Formula & Space group & Case & Method & Result & lab value \\
\hline
CuLuS2 & R-3m & - & DFT-HSE06 & computed minimum direct band gap 2.845 eV & - \\
triclinic NaSe & P-1, #2 & - & DFT-HSE06 & computed minimum direct band gap 2.150 eV & - \\
orthorhombic CdSnPAs & I212121, #24 & (100) in-plane biaxial strain of +1% & HISS & computed minimum direct band gap 1.089 eV; E_strained − E_unstrained 1.491 meV atom⁻¹; average in-plane stress (σxx + σyy)/2 (tensile > 0) 0.891 GPa & - \\
rhombohedral Zn2In3AlO8 & R-3m, #166 & - & GW (G0W0@r2SCAN) & computed minimum direct band gap 3.430 eV & - \\
rhombohedral Y3Ag3ZrTe8 & R-3m, #166 & constrained to the Y3In3ZrTe8 lattice & B1WC & computed minimum direct band gap 1.206 eV & - \\
SrTiIrIn & F-43m & - & DFT-HSE06 & computed minimum direct band gap 1.516 eV & - \\
fluorite CdF2 & Fm-3m & -0.75% uniaxial strain along [111] & PBEsol+D3 & computed minimum direct band gap 3.453 eV & unstrained CdF2 (Fm-3m): smallest direct gap = 8.4 eV \\
InAl2NP2 & Imm2 & at 4 GPa & DFT-HSE06 & computed minimum direct band gap 1.929 eV & - \\